ZrSn4S10 (C2/m) / rev-vdW-DF2 (remark: doubtful: it includes the strain energy of another functional's geometry) / ΔE_f: -0.72 eV/atom
rhombohedral Sc2Y3 (11-20) (R-3m), 5.1 Å film / r2SCAN / E_surf: 1.17 J/m2
monoclinic Zr3Ni2Ge4 (C2/m), neutral Ge vacancy (VGe) (3-fold site), 27-atom cell / r2SCAN / near-Fermi-level density of states (DOS, window half-width ≈ 0.4 eV): 0.504 states/eV per atom
BaCuSi (P4/nmm), neutral H interstitial, 24-atom cell, from the pure elements / r2SCAN+SOC / defect formation energy: -0.38 eV
tetragonal AuCl (I4_1/amd), I at the Cl position (ICl), 6.25% I / DSH / computed largest gap near E_F: 4.269 eV / computed occupied-unoccupied gap: 4.269 eV
tetragonal Zn4Ag (1 1 0) (I4/m), 4.3 Å film / SCAN+rVV10 / electron work function: 4.35 eV
Sc5Sb4S (I4/mmm) / r2SCAN+D3(BJ)-ATM / V/N: 23.6 Å^3/atom
tetragonal CaSiN2 (I-42d), neutral Ca vacancy (VCa), 64-atom cell / LDA / total magnetization of the cell: 1.995 μB / highest spin moment of any atom: 0.160 μB
trigonal Bi2Ca3Sb (P-31m) / r2SCAN / a-axis length: 8.372 angstrom / lattice parameter c: 6.749 angstrom
tetragonal ordered RuGe0.125Si0.875 (P4/mmm) / r2SCAN / near-Fermi-level density of states (DOS, window half-width ≈ 0.4 eV): 0.152 states/eV per atom
Ni5Si2 (P2/m), Ag substituting for Ni (11-fold site), 1 in 20 / r2SCAN / a-axis length: 5.695 angstrom / b: 4.907 angstrom / lattice parameter c: 6.284 angstrom / average distance from the dopant site to its 11 nearest neighbors: 2.608 angstrom / atomic volume change ΔΩ/Ω_0: 2.419 %
tetragonal Cu3SbSe4 (I-42m), Ta at the Cu position (TaCu) (site 2 of 2), 1 in 12 / r2SCAN / a-axis length: 5.708 angstrom / lattice parameter c: 11.52 angstrom / average distance from the dopant site to its 4 nearest neighbors: 2.422 angstrom / atomic volume change ΔΩ/Ω_0: 3.565 %
orthorhombic Cu3Mg5Au6 (Amm2) / PBEsol / near-Fermi-level density of states (DOS, window half-width ≈ 0.4 eV): 0.297 states/eV per atom / highest phonon frequency at q = 0 for the cell used in the calculation: 344.6 cm-1
monoclinic Ga3PAs2 (1 0 0) (C2), 17.8 Å film / r2SCAN / computed band-gap energy: 1.19 eV
orthorhombic MoNbTa6 (Cmmm), neutral interstitial C atom (C_i), 32-atom cell, from the pure elements / HSE06 (remark: doubtful: it includes the strain energy of another functional's geometry) / defect formation energy: -1.62 eV
rhombohedral AgNa2SbBr6 (R3), Te at the Br position (TeBr) (site 1 of 2), 1 in 24 / PBEsol (remark: doubtful) / total magnetization of the cell: 0.249 μB / highest spin moment of any atom: 0.085 μB
UCrO4 (P21/c) / MACE-MPA-0 (machine-learned potential) / V/N: 12.9 Å^3/atom [experiment: UCrO4 (Pbcn): volume 12.09 Å³/atom (diffraction)]
cubic AlKFr2Cl6 (1 1 0) (Fm-3m), 15.0 Å film / r2SCAN / electron affinity (EA): 1.75 eV
BSi2As (I-42d), (110) surface, 3.6 Å film / PBEsol / valence band maximum below the vacuum level: 4.83 eV
rhombohedral GaBiO3 (R-3) / r2SCAN+D3(BJ)-ATM / hole effective mass m_h* harmonically averaged over directions: 1.567 m₀
rhombohedral ZnTe (R-3m), neutral Zn vacancy (VZn), 28-atom cell / r2SCAN+D3(BJ) (remark: doubtful: the moment doesn't fit the electron count, so bands are partly filled on this k-mesh) / computed largest gap near E_F: 1.351 eV / computed occupied-unoccupied gap: 0.000 eV [experiment: undoped ZnTe (F-43m): band gap 2.3 eV (bulk)]
tetragonal Al3PdCo2 (P4/mmm), neutral Co vacancy (VCo), 24-atom cell / r2SCAN / mean outward relaxation of the nearest neighbours around the defect: -0.040 angstrom / maximum change in position of a host atom: 0.077 angstrom
tetragonal zircon VBiO4, Co at the Bi position (Co_Bi), 12.5% Co / HSE06 / computed largest gap near E_F: 2.406 eV / computed occupied-unoccupied gap: 2.406 eV / total magnetization of the cell: 4 μB / highest spin moment of any atom: 3.146 μB
orthorhombic SnAu2SrS4 (I222) / PET-OMat-S+D3(BJ) (machine-learned potential) / ΔE_f: -0.77 eV/atom